First-principles data

We ran HSEsol on a nitrogen dopant on a carbon site (N_C) in rhombohedral nickel carbide (1 in every 8 substituted) and found that its density of states within about 0.4 eV of the Fermi level is 0.345 states/eV per atom. When an indium dopant on a cadmium site (In_Cd) in stannite CdCu2GeTe4 (1 in every 5 substituted) is calculated with LDA (remark: doubtful: it includes the strain energy of another functional's geometry), the substitution energy is 0.22 eV. When a phosphorus dopant on a selenium site (P_Se) (site 1 of 2) in CrFrSe2 (R3m, rhombohedral) (1 in every 14 substituted) is calculated with r2SCAN, the net spin moment of the cell is 20 μB and the largest spin moment on one atom is 3.243 μB. We ran HSE06 on the (100) facet of CrB-type tungsten monoboride (film thickness 9.5 Å) and found that its calculated band gap is 0.00 eV. When bulk WB (Cmcm) is measured, the band gap is 0 eV (a metal, no gap). We ran r2SCAN on rhombohedral lanthanum oxyfluoride (R-3m, rhombohedral) and found that its volume is 15.9 Å³/atom. Measurements on it find a volume of 15.96 Å³/atom (diffraction). We ran OFR2 on a neutral titanium vacancy (V_Ti) (site 2 of 2) in Ti3Ta5C8 (C222, orthorhombic) (32-site supercell, all Δμ = 0 relative to the elemental phases) (remark: doubtful: it includes the strain energy of another functional's geometry) and found that its formation energy is 5.78 eV. We ran HSE06 on the (010) facet of α-osmium tetraphosphide (film thickness 4.7 Å) and found that its ionization potential is 5.68 eV. We ran HSE06 on Zn substituting for Sn in IrSn2 (Fm-3m) (1 in 16) (remark: doubtful: it includes the strain energy of another functional's geometry) and found that its substitution energy is 0.53 eV. We ran r2SCAN on a silicon dopant on a germanium site (Si_Ge) in CuNi5Ge2 (Pbam, orthorhombic) (1 in every 8 substituted) and found that its density of states within about 0.4 eV of the Fermi level is 0.488 states/eV per atom. We ran MS1 on the (110) facet of Al2InIr3 (P4/mmm, tetragonal) (film thickness 8.4 Å) and found that its density of states within about 0.2 eV of the Fermi level is 0.568 states/eV per atom. When a neutral Hf vacancy in HfTi2C3 (I4/mmm) (30-atom cell, from the pure elements) is calculated with PBEsol, the formation energy is 9.27 eV. When CuNaC2 (P4/mmm, tetragonal) is calculated with HLE17, the calculated band gap is 2.32 eV.